DFT results

triiron tetraselenide (Fe3Se4) (space group C2/m); PBEsol; length of lattice vector a: 11.78 angstrom; b lattice parameter: 3.432 angstrom; c-axis lattice parameter: 5.920 angstrom; mass density: 7.527 g/cm^3; mean distance to the closest neighbouring atom: 2.345 angstrom; angle β between the conventional lattice vectors a and c: 117.0 deg; vs measured: b = 3.532 Å (powder, diffraction, on the paper's own axes), density = 6.52 g/cm³ (monoclinic, pseudo NiAs type, powder, 293 K, X-ray density from cell, neutron diffraction)
Ca5Mg4Al (space group P4/mmm); r²SCAN; length of lattice vector a: 3.901 angstrom; c-axis lattice parameter: 19.75 angstrom; mass density: 1.794 g/cm^3; mean distance to the closest neighbouring atom: 3.375 angstrom
CuAgHgSiS4 (space group I-4); HSE06; length of lattice vector a: 5.549 angstrom; c-axis lattice parameter: 10.88 angstrom; mass density: 5.238 g/cm^3; mean distance to the closest neighbouring atom: 2.269 angstrom
Mg3Cd2HgTe6 (space group Cm), +3% [100] uniaxial strain; HSE06; length of lattice vector a: 17.54 angstrom; b lattice parameter: 4.577 angstrom; c-axis lattice parameter: 10.82 angstrom; mass density: 5.018 g/cm^3; mean distance to the closest neighbouring atom: 2.814 angstrom; minimum first-shell distance around Te: 2.794 angstrom
CsLuCdTe3 (space group Cmcm); r²SCAN; length of lattice vector a: 4.480 angstrom; b lattice parameter: 17.13 angstrom; c-axis lattice parameter: 11.77 angstrom; mass density: 5.907 g/cm^3; mean distance to the closest neighbouring atom: 3.033 angstrom; vs measured: a = 4.444, b = 16.841, c = 11.672 Å (293 K, diffraction, on the paper's own axes), density = 6.106 g/cm³ (orthorhombic, X-ray density)
Hf3Mn2Pd (space group P4/mmm), under biaxial strain of +1% in the (110) plane; r²SCAN; length of lattice vector a: 3.191 angstrom; c-axis lattice parameter: 9.695 angstrom; mass density: 12.64 g/cm^3; mean distance to the closest neighbouring atom: 2.707 angstrom; minimum first-shell distance around Hf: 2.652 angstrom; maximum distance from Hf to its first-shell neighbors: 3.191 angstrom
gold(III) chloride (AuCl3) (space group P2_1/c), under biaxial strain of -1% in the (001) plane; HSE06+D3; length of lattice vector a: 6.643 angstrom; b lattice parameter: 11.14 angstrom; c-axis lattice parameter: 6.705 angstrom; mass density: 4.464 g/cm^3; mean distance to the closest neighbouring atom: 2.267 angstrom; minimum first-shell distance around Au: 2.241 angstrom; vs measured: AuCl3 (P21/c): a = 6.57, b = 11.04, c = 6.44 Å (X-ray cell quoted from Acta Cryst. 11, on the paper's own axes); unstrained AuCl3 (monoclinic, P21/c): density = 4.7 g/cm³ (298 K)
InGaAlAs3 (space group I4mm); r²SCAN; length of lattice vector a: 3.661 angstrom; c-axis lattice parameter: 19.35 angstrom; mass density: 5.587 g/cm^3; mean distance to the closest neighbouring atom: 2.532 angstrom
Ti2NbTe4 (space group C2/m), under biaxial strain of +1.5% in the (001) plane; PBEsol; length of lattice vector a: 14.49 angstrom; b lattice parameter: 3.713 angstrom; c-axis lattice parameter: 6.923 angstrom; mass density: 7.062 g/cm^3; mean distance to the closest neighbouring atom: 2.749 angstrom; minimum first-shell distance around Nb: 2.755 angstrom
MoCoNi2Si5 (space group Imm2); r²SCAN; length of lattice vector a: 3.789 angstrom; b lattice parameter: 3.791 angstrom; c-axis lattice parameter: 16.67 angstrom; mass density: 5.723 g/cm^3; mean distance to the closest neighbouring atom: 2.314 angstrom
Cd3ZnS2Te2 (space group P3m1); PBEsol; length of lattice vector a: 4.265 angstrom; c-axis lattice parameter: 14.00 angstrom; mass density: 5.437 g/cm^3; mean distance to the closest neighbouring atom: 2.520 angstrom
PtTiGeSi (space group P4mm); r²SCAN; length of lattice vector a: 3.423 angstrom; c-axis lattice parameter: 5.225 angstrom; mass density: 9.322 g/cm^3; mean distance to the closest neighbouring atom: 2.567 angstrom
Fe2PtNi9 (space group Cmmm), -1.5% [001] uniaxial strain; PBEsol; length of lattice vector a: 5.031 angstrom; b lattice parameter: 15.09 angstrom; c-axis lattice parameter: 3.455 angstrom; mass density: 10.57 g/cm^3; mean distance to the closest neighbouring atom: 2.451 angstrom; minimum first-shell distance around Pt: 2.515 angstrom
PbSnTe2 (space group P-1); r2SCAN+rVV10; length of lattice vector a: 8.127 angstrom; b lattice parameter: 8.130 angstrom; c-axis lattice parameter: 9.061 angstrom; mass density: 7.331 g/cm^3; mean distance to the closest neighbouring atom: 2.959 angstrom
beta-BaCu2S2; PBEsol; length of lattice vector a: 3.840 angstrom; c-axis lattice parameter: 12.41 angstrom; mass density: 5.965 g/cm^3; mean distance to the closest neighbouring atom: 2.535 angstrom; minimum first-shell distance around Cu: 2.364 angstrom; maximum distance from Cu to its first-shell neighbors: 2.364 angstrom; vs measured: a = 3.91 Å
Nb11Mo (space group Cmmm); r²SCAN; length of lattice vector a: 4.642 angstrom; b lattice parameter: 13.99 angstrom; c-axis lattice parameter: 6.571 angstrom; mass density: 8.698 g/cm^3; mean distance to the closest neighbouring atom: 2.824 angstrom
ZrHf4Co (space group P4/mmm), +2.4% [001] uniaxial strain; r²SCAN; length of lattice vector a: 3.146 angstrom; c-axis lattice parameter: 12.24 angstrom; mass density: 11.84 g/cm^3; mean distance to the closest neighbouring atom: 2.920 angstrom; minimum first-shell distance around Zr: 3.146 angstrom; maximum distance from Zr to its first-shell neighbors: 3.267 angstrom
HfTa2VC3 (space group R3m), under biaxial strain of +2% in the (0001) plane; r²SCAN; length of lattice vector a: 3.182 angstrom; c-axis lattice parameter: 29.83 angstrom; mass density: 11.95 g/cm^3; mean distance to the closest neighbouring atom: 2.179 angstrom; minimum first-shell distance around Ta: 2.231 angstrom; maximum distance from Ta to its first-shell neighbors: 2.330 angstrom
MgGa6Al (space group P4/mmm), at 10 GPa; r²SCAN (remark: doubtful: the k-mesh, or the interpolation on it, may be too coarse); length of lattice vector a: 3.878 angstrom; c-axis lattice parameter: 8.223 angstrom
C20H17ClN2O4 (space group P1); HSE06+D3; length of lattice vector a: 5.516 angstrom; b lattice parameter: 8.984 angstrom; c-axis lattice parameter: 9.366 angstrom; mass density: 1.480 g/cm^3; mean distance to the closest neighbouring atom: 1.159 angstrom; minimum first-shell distance around H: 1.030 angstrom; vs measured: a = 5.711, b = 9.011, c = 9.451 Å (single crystal, 296 K, single-crystal X-ray diffraction, on the paper's own axes)
tetragonal TiRh, -1.5% [001] uniaxial strain; r²SCAN; length of lattice vector a: 2.970 angstrom; c-axis lattice parameter: 3.342 angstrom; mass density: 8.492 g/cm^3; mean distance to the closest neighbouring atom: 2.684 angstrom; minimum first-shell distance around Rh: 2.684 angstrom; maximum distance from Rh to its first-shell neighbors: 2.970 angstrom; vs measured: unstrained TiRh (phase not stated): density = 8.31 g/cm³; unstrained TiRh (tetragonally distorted CsCl type, P4/mmm): a = 2.95, c = 3.36 Å
Cu2MgCl4 (space group Aem2), at 2 GPa; PBEsol; length of lattice vector a: 7.222 angstrom; b lattice parameter: 7.548 angstrom; c-axis lattice parameter: 10.31 angstrom; mass density: 3.465 g/cm^3; mean distance to the closest neighbouring atom: 2.264 angstrom; minimum first-shell distance around Mg: 2.317 angstrom
BaCaRuAlO6 (space group F-43m); HSE06 (remark: not the ground state); length of lattice vector a: 7.722 angstrom; mass density: 5.791 g/cm^3; mean distance to the closest neighbouring atom: 2.085 angstrom
V3RuNi3Si5 (space group R3m); PBEsol; length of lattice vector a: 3.796 angstrom; c-axis lattice parameter: 39.59 angstrom; mass density: 5.751 g/cm^3; mean distance to the closest neighbouring atom: 2.328 angstrom
Hf3Se5Te (space group R3); r2SCAN+D3(BJ); length of lattice vector a: 6.549 angstrom; c-axis lattice parameter: 19.08 angstrom; mass density: 7.436 g/cm^3; mean distance to the closest neighbouring atom: 2.683 angstrom
CaCu2Se4 (space group I4_1/a), at 1 GPa; r²SCAN; length of lattice vector a: 7.334 angstrom; c-axis lattice parameter: 11.55 angstrom; mass density: 5.166 g/cm^3; mean distance to the closest neighbouring atom: 2.425 angstrom; mean bond length between the Cu site and its 4 nearest neighbours: 2.356 angstrom
Ir4Mn (space group C2/m); PBEsol; length of lattice vector a: 4.662 angstrom; b lattice parameter: 2.690 angstrom; c-axis lattice parameter: 10.96 angstrom; mass density: 20.11 g/cm^3; mean distance to the closest neighbouring atom: 2.621 angstrom; angle β between the conventional lattice vectors a and c: 98.12 deg
C6H10O6 (space group C2), at 6 GPa; r2SCAN+D3(BJ); length of lattice vector a: 14.19 angstrom; b lattice parameter: 3.866 angstrom; c-axis lattice parameter: 6.434 angstrom; mass density: 1.868 g/cm^3; mean distance to the closest neighbouring atom: 1.132 angstrom
ZrTa2Mo2C5 (space group C2/m), under biaxial strain of +3% in the (100) plane; r²SCAN; length of lattice vector a: 10.43 angstrom; b lattice parameter: 3.252 angstrom; c-axis lattice parameter: 8.094 angstrom; mass density: 9.899 g/cm^3; mean distance to the closest neighbouring atom: 2.161 angstrom; minimum first-shell distance around Zr: 2.294 angstrom
BiS2 (space group C2/m), at 2 GPa; HSE06; length of lattice vector a: 15.70 angstrom; b lattice parameter: 3.985 angstrom; c-axis lattice parameter: 11.25 angstrom; mass density: 6.509 g/cm^3; mean distance to the closest neighbouring atom: 2.418 angstrom; minimum first-shell distance around S: 2.034 angstrom
Sn2CrTe2F2 (space group P-4m2); r²SCAN (remark: not the ground state); length of lattice vector a: 4.063 angstrom; c-axis lattice parameter: 9.869 angstrom; mass density: 5.939 g/cm^3; mean distance to the closest neighbouring atom: 2.603 angstrom; minimum first-shell distance around Sn: 2.506 angstrom; maximum distance from Sn to its first-shell neighbors: 2.506 angstrom
Nb5CN4 (space group R-3m), at 10 GPa; r²SCAN; length of lattice vector a: 3.105 angstrom; c-axis lattice parameter: 37.89 angstrom; mass density: 8.385 g/cm^3; mean distance to the closest neighbouring atom: 2.177 angstrom; minimum first-shell distance around Nb: 2.161 angstrom; maximum distance from Nb to its first-shell neighbors: 2.251 angstrom